Within r²SCAN, the (001) surface of Sr4ZnIn3 [P4/mmm] (ending in half a plane of Zn over Sr) is found to have a direction-averaged surface stress (tensile positive) of -0.2 N/m.
Migration of the Ti interstitial in 4H-SiC (charge state +2, unpaired electrons: 2) was studied in r²SCAN (remark: this method missed its lab check), where its (0 0 1) in-plane migration barrier equals 3.00 eV.
the scheelite-type KTcO4 (001) surface (terminated by 2 O over KTc, from the bulk band edges) was studied in r²SCAN, where its CBM depth below vacuum equals 4.24 eV.
Within r2SCAN with HSE06 band edges, Si vacancy in Ag2HgSiS4 [Pmn21] (in the growth that favours it most) (remark: further charges may be stable) is found to have a formation energy with the Fermi level at midgap of 1.89 eV.
Within r²SCAN, the (101) surface of Pt2AuAl [P4/mmm] (ending in half a plane of Au over Pt) is found to have a surface energy of 1.61 J/m^2.
Mg5O4(OH)2 [P-3m1] was studied in r2SCAN+rVV10, where its energy cost of exfoliation per unit area (ΔE_exf) equals 32.2 meV/Å², its exfoliation energy per atom equals 19 meV/atom, its exfoliation energy relative to a lower-energy bulk stacking equals 40.1 meV/Å², its monolayer ionization energy equals 3.82 eV and its χ (monolayer) equals 0.57 eV.
the Y2FeAl4Ge2 (101) surface [I4/mmm] (terminated by Al over Ge) was studied in r²SCAN, where its local magnetic moment of the topmost Fe atoms equals 1.88 μ_B.
A neutral Au monovacancy (VAu) in Ba4MgAu [P-1] (Au-rich) was studied in r²SCAN, where its formation energy E_f equals 1.72 eV.
A Sc antisite on the Li site (ScLi) in Cs2LiScCl6 [R-3m] was studied in DD-RSH-CAM (remark: further charges may be stable), where its (2+/+) charge transition level above the VBM equals 4.78 eV, its (2+/+) charge transition level below the CBM equals 3.00 eV, its (+/0) charge transition level above the VBM equals 6.46 eV and its (+/0) charge transition level below the CBM equals 1.32 eV.
A neutral Cu monovacancy (VCu) in Cu2MgO4 [I41/a] (Cu-rich) was studied in r²SCAN, where its formation energy E_f equals 4.13 eV.
Within r²SCAN, dolomite CaMg(CO3)2 [R-3] is found to have a formation energy per atom of -2.33 eV atom⁻¹. Experiment gives CaMg(CO3)2 (R-3) a formation enthalpy of -2324 kJ/mol, or -2.409 eV/atom (powder, 298.15 K, HCl solution calorimetry).
Within r2SCAN with HSE06 band edges, a P interstitial (P_i) in chalcopyrite ZnSnP2 [I-42d] (in the growth that favours it most) is found to have a formation energy with the Fermi level at midgap of 3.05 eV.
Within r²SCAN, a random mixed crystal of CuGa0.625B0.375S2 [I-42d] is found to have an average gallium–sulfur nearest-neighbour (NN) separation of 2.28 angstrom and an average boron–sulfur nearest-neighbour (NN) separation of 1.98 angstrom.
Within r²SCAN, the ZrTiAs (101) surface [I4/mmm] (terminated by half a layer of Ti over Zr) is found to have a direction-averaged surface stress (tensile positive) of 2.0 N/m.
Within r2SCAN+rVV10 with HSE06 band edges, a Bi monovacancy (VBi) in BiIn3S4 [Cc] (in the growth that favours it most) (remark: further charges may be stable) is found to have a formation energy with the Fermi level at midgap of 0.37 eV.
Within r2SCAN+U, the hexagonal FeInO3 (10-11) surface (terminated by half a layer of O over half a layer of FeO, half a layer of In, half a layer of FeO, half a layer of O and In) is found to have a surface energy of 1.54 J/m^2.